r2SCAN run on Fe4AlB4 (Immm) finished: bulk elastic modulus = 232 GPa
r2SCAN run on A-type yttria (P-3m1) finished: bulk elastic modulus = 151 GPa; vs lab value: Y2O3 (Ia-3): bulk modulus = 145 GPa
r2SCAN run on Ti4N3 (I4/mmm) finished: bulk elastic modulus = 247 GPa
r²SCAN+rVV10 run on Cs2PbSe2 (P21/c) finished: bulk elastic modulus = 13 GPa
r2SCAN run on Mn4Al4Ge (P4/nmm) finished: bulk elastic modulus = 95 GPa
r2SCAN run on Sc4AlN3 (P63/mmc) finished: bulk elastic modulus = 147 GPa
r2SCAN run on discandium carbide (R-3m) finished: bulk elastic modulus = 85 GPa
r²SCAN+U run on Sc7IrMo8O32 (P1) finished: bulk elastic modulus = 216 GPa
PBEsol run on Hf2HgBBi2 (C2/m) finished: bulk elastic modulus = 49 GPa
r²SCAN+rVV10 run on 3R-niobium disulphide (R3m) finished: bulk elastic modulus = 51 GPa; vs lab value: bulk modulus = 57 GPa (3-layer polytype, powder X-ray diffraction in a diamond anvil cell to 14 GPa)
r2SCAN run on Ti2TaGe2C2 (R-3m) finished: bulk elastic modulus = 172 GPa
r²SCAN+rVV10 run on AcI3 (P63/m) finished: bulk elastic modulus = 25 GPa